First-principles data

[HSE06] tetragonal Cs2HAuBr6 (No. 139), on the lattice of Cs2HAuI6: conduction-band effective mass = 1.50 m_e
[r2SCAN+D3(BJ)] 21H-SiC, +3% biaxial strain in the (0001) plane: E(ε) − E(0) = 33.99 meV/atom, average in-plane normal stress (+ tensile, − compressive) = 16.70 GPa
[PBEsol] cubic intermetallic HfFe4Zr (No. 216): ΔEf = -0.3 eV per atom
[r2SCAN+rVV10] BF2 (P42/mnm) (remark: doubtful: two programs disagree under rev-vdW-DF2): V/N = 11 Å^3/atom; vs experiment: BF2 (P21/c): volume 14.07 Å³/atom (diffraction)
[r2SCAN] monoclinic intermetallic NbMoRu2Co2 (No. 8), -1.5% biaxial strain in the (001) plane: density of states within about 0.4 eV of the Fermi energy = 0.993 states/eV per atom
[r2SCAN] monoclinic gallium aluminum antimonide (Ga4AlSb5) (No. 8), +1.6% biaxial strain in the (11-20) plane: lattice constant a = 7.650 angstrom, b lattice parameter = 4.313 angstrom, unit-cell edge length c = 18.18 angstrom, volumetric mass density = 5.115 g/cm^3, avg. NN distance rNN = 2.672 angstrom, smallest first-neighbour distance of gallium = 2.670 angstrom
[r2SCAN-L] Zr3CP (Cmcm) (remark: doubtful: it includes the strain energy of another functional's geometry): ΔEf = -1.1 eV per atom
[PBEsol] trigonal scandium gallium tungsten oxide (ScGaWO6) (No. 163): min. optical phonon freq. at Γ (imag. as negative) = 68.60 cm-1, mean electronic dielectric constant ε∞ = 5.593, polarization-averaged long-wavelength refractive index = 2.365, birefringence Δn (ne − no) = -0.166
[PBEsol] Ag3Mn3VS8 (R-3m), +1.5% biaxial strain in the (0001) plane: density of states within about 0.4 eV of the Fermi energy = 0.559 states/eV per atom, degree of spin polarisation around EF = 18.90 %, maximum spin magnetic moment on a single atom = 3.309 Bohr magnetons, E(ε) − E(0) = 1.321 meV/atom, average in-plane normal stress (+ tensile, − compressive) = 0.775 GPa
[r2SCAN] orthorhombic lanthanum yttrium nickel germanide (LaYNi2Ge4) (No. 38): V/N = 18 Å^3/atom
[LDA] triclinic titanium palladium sulfide (Ti2PdS6) (No. 2) (remark: doubtful: it includes the strain energy of another functional's geometry): ΔEf = -1.0 eV per atom
[vdW-DF-cx] orthorhombic calcium yttrium cobalt silicide (CaYCo2Si) (No. 44): density of states within about 0.2 eV of the Fermi energy = 0.723 states/eV per atom
[SG4] triclinic C10H10O4Te2 (No. 2), at 1 GPa: theoretical Eg (direct) = 2.575 eV
[MACE-MPA-0 (machine-learned potential)] tetragonal barium titanium oxide (BaTiO3) (No. 87): ΔEf = -3.1 eV per atom; vs experiment: BaTiO3 (P4mm): formation enthalpy -1660 kJ/mol, or -3.441 eV/atom (298 K, Barin's thermochemical tables)
[HSE06] In2Si2O7 (C2/m), -0.8% uniaxial strain along [001]: lattice constant a = 6.651 angstrom, b lattice parameter = 8.680 angstrom, unit-cell edge length c = 4.680 angstrom, volumetric mass density = 5.015 g/cm^3, avg. NN distance rNN = 1.714 angstrom, smallest first-neighbour distance of silicon = 1.609 angstrom; vs experiment: In2Si2O7 (C2/m): a = 6.626, b = 8.604, c = 4.707 Å (single crystal, 300 K, single-crystal X-ray diffraction, on the paper's own axes); unstrained In2Si2O7 (C2/m): density 5112 kg/m³
[MACE-MPA-0 (machine-learned potential)] monoclinic Cd2Ag3AsO6 (No. 12): ΔEf = -0.9 eV per atom